Compound, Symmetry, System, Theory, Remark, Result, expt.
Al2NP, #8, -3% axial strain along [100] at fixed cross-section, TM, -, theoretical direct band gap 0.248 eV, -
K2SrCdCl6, #225, -, AK13, -, one-third of the trace of the high-frequency dielectric tensor 2.245; orientationally averaged refractive index in the long-wavelength limit 1.498; refractive index difference n_e − n_o 0.000, -
ZrMo2O8, #12, -, HSE12, -, theoretical E_gap 4.8 eV, -
CsAg2RhF6, R-3, -, sX-LDA, -, theoretical E_gap 4.3 eV, -
Sr2GeTe2F2, #115, -, DFT (PBEsol), without LO-TO splitting, maximum zone-center phonon frequency (no LO-TO splitting) 267 cm-1, -
Ni3Ag, #25, -, MACE-MPA-0 (machine-learned potential), -, highest zone-center phonon frequency of the computed cell 278.6 cm-1, -
CdSe, Fm-3m, at 2 GPa, DFT (PBEsol), -, volume 22 Å³ per atom, CdSe (P63mc) at ambient pressure: volume = 28.05 Å³/atom (diffraction)
NaGaSe2, #122, -, HSE06 hybrid DFT, -, theoretical E_gap 2.8 eV, -
CoBa2I6, #12, -, HSE06 hybrid DFT, -, theoretical E_gap 2.0 eV, -
Ti2RhPtSi2, #187, lattice fixed to that of Ti2RhPtGa2, HSE06 hybrid DFT, without LO-TO splitting, maximum zone-center phonon frequency (no LO-TO splitting) 324 cm-1, -
Sr3ZnO4, #65, -, rigid-ion Morse (force field), doubtful: it relaxed to a cell whose proportions differ from the given one's by over 8%, "Voigt–Reuss–Hill shear modulus 34.69 GPa; Hill-averaged Young's modulus 89.82 GPa; Poisson's ratio (Voigt–Reuss–Hill average) 0.295; v_L (polycrystal) 4.721 km s⁻¹; speed of sound (shear waves, polycrystal) 2.547 km s⁻¹; Debye temperature from elastic constants 341.5 K", -
Pb3Ge2SeTe4, #160, -, r2SCAN meta-GGA, -, conduction-band effective mass 0.13 mₑ, -